Comparing methods with experiment: volume

Zr4Fe4Si7 (I4/mmm). In the lab it is 14.46 Å³/atom (diffraction). Calculations give 14.34 Å³/atom with DFT-r2SCAN.

C3H6N8O3 (P21/c). In the lab it is 9.21 Å³/atom (150 K, diffraction). Calculations give 8.84 Å³/atom with r2SCAN+rVV10.

C7H10O5 (P21). In the lab it is 8.64 Å³/atom (293 K, diffraction) and 9.03 Å³/atom (100 K, diffraction). Calculations give 8.66 Å³/atom with rVV10, 9.048 Å³/atom with HSE06+D3(BJ) and 7.95 Å³/atom with r2SCAN+rVV10.

Eu5Cd2Sb5O (Cmcm). Experiment gives 29.04 Å³/atom (120 K, diffraction). Calculations give 27.82 Å³/atom with r2SCAN+rVV10.

Pb2UTeO8 (P21/c). Experiment gives 14.77 Å³/atom (296 K, diffraction). Calculations give 14.76 Å³/atom with DFT-PBEsol, 15.09 Å³/atom with DFT-HSE06 and 14.95 Å³/atom with DFT-r2SCAN.

Li2V6O15 (C2/m). In the lab it is 11.55 Å³/atom (diffraction). Calculations give 11.32 Å³/atom with r2SCAN+U.

Ag2HgO2 (P41212). In the lab it is 16.05 Å³/atom (diffraction). Calculations give 16.2 Å³/atom with DFT-r2SCAN, 15.66 Å³/atom with r2SCAN+rVV10 and 17.25 Å³/atom with DFT-HSE06.

Eu3Pt7B2 (R-3m). Experiment gives 16.95 Å³/atom (293 K, diffraction). Calculations give 17.56 Å³/atom with PBE+U, 17.3 Å³/atom with DFT-PBE and 17.02 Å³/atom with DFT-r2SCAN.

SrTi(PO4)2 (C2/c). Experiment gives 12.90 Å³/atom (293 K, diffraction). Calculations give 13.05 Å³/atom with DFT-PBEsol, 12.99 Å³/atom with DFT-r2SCAN and 13.11 Å³/atom with DFT-HSE06.

AgCdVO4 (Pnma). Experiment gives 13.29 Å³/atom (diffraction). Calculations give 13.96 Å³/atom with DFT-PBE, 13.38 Å³/atom with DFT-r2SCAN and 13.19 Å³/atom with r2SCAN+rVV10.

Pb2VO2(SeO3)2Cl (P21). Measurements give 15.75 Å³/atom (293 K, diffraction). Calculations give 16.32 Å³/atom with PBE0, 16.37 Å³/atom with DFT-HSE06 and 14.73 Å³/atom with DFT (LDA).

Tb2Mn3Cu9P7 (P-6). Experiment gives 14.40 Å³/atom (173 K, diffraction). Calculations give 14.15 Å³/atom with DFT-r2SCAN.

UNiGa5 (P4/mmm). Experiment gives 17.32 Å³/atom (diffraction). Calculations give 17.27 Å³/atom with DFT-r2SCAN.

Eu2Au2Sn5 (P21/m). Measurements give 25.04 Å³/atom (diffraction). Calculations give 25.39 Å³/atom with DFT-r2SCAN.

C2H4K2N2O5 (P21/c). Experiment gives 11.82 Å³/atom (150 K, diffraction). Calculations give 11.4 Å³/atom with r2SCAN+rVV10.

CsCl-type NdMg. Measurements give 28.76 Å³/atom (diffraction), 28.96 Å³/atom (diffraction) and 29.23 Å³/atom (diffraction). Calculations give 29.54 Å³/atom with DFT-r2SCAN, 29.15 Å³/atom with r2SCAN+rVV10 and 29.38 Å³/atom with DFT-PBE.